Computed values

A (10-10)-oriented surface of trigonal As2 S1 Sc3 [P-3m1] (13.1-Å-thick slab) was studied in PBEsol, where its E_surf equals 1.96 J/m^2.
In experiments on YVO3 (Pnma), the volume is 11.14 Å³/atom (diffraction). orthorhombic YVO3 was studied in PBEsol, where its atomic volume equals 10.9 Å³ per atom.
The (110) surface of Pd3Zn2O8 [C2/m] (10.0 Å film) was studied in HISS, where its valence band maximum below the vacuum level equals 8.20 eV.
Neutral antisite Cu on the Si sublattice in tetragonal lutetium copper silicide (LuCu2Si2) [I4/mmm] (25-atom host supercell, chemical potentials taken from the elemental phases) was studied in r²SCAN+D3(BJ)-ATM, where its energy of formation equals 1.14 eV.
Within optPBE-vdW, a neutral Ca vacancy (next to 12 Au and 4 Sn) in triclinic Ca3Au8Sn3 intermetallic [P-1] (28 atoms per supercell) is found to have a density of states N(E) averaged over approximately EF ± 0.4 eV of 0.388 states/eV per atom.
Within r2SCAN, a neutral Br vacancy in rhombohedral Br2 I1 K1 [R-3m] (28 atoms per supercell) is found to have a total spin moment ms of the cell of 1 μ_B and a maximum site-projected spin moment of 0.474 μ_B.
Within MACE-MPA-0+D3(BJ) (machine-learned potential), CuBi3O6 [P2/m] is found to have an E_form of -1.26 eV/atom.
A (100)-oriented surface of tetragonal HfRhNiZn intermetallic [I-4m2] (6.0-Å-thick slab) was studied in r2SCAN, where its density of states N(E) averaged over approximately EF ± 0.2 eV equals 0.684 states/eV per atom.